Computed values

rutile SnO2 (P42/mnm), started as Imma by LDA → shear modulus (Hill average) 75.12 GPa, Young's modulus (Hill average) 199.0 GPa, elastic constant C11 209.7 GPa, elastic constant C12 172.3 GPa, elastic constant C13 145.6 GPa, elastic constant C33 403.9 GPa; vs lab value: shear modulus 98 GPa (polycrystal, 293 K), Young's modulus 263 GPa (298 K), C11 262 GPa (single crystal, ultrasonic pulse superposition), C12 177.2 GPa (cassiterite (rutile structure), 298 K), C13 155.5 GPa (single crystal), C33 449.6 GPa (single crystal)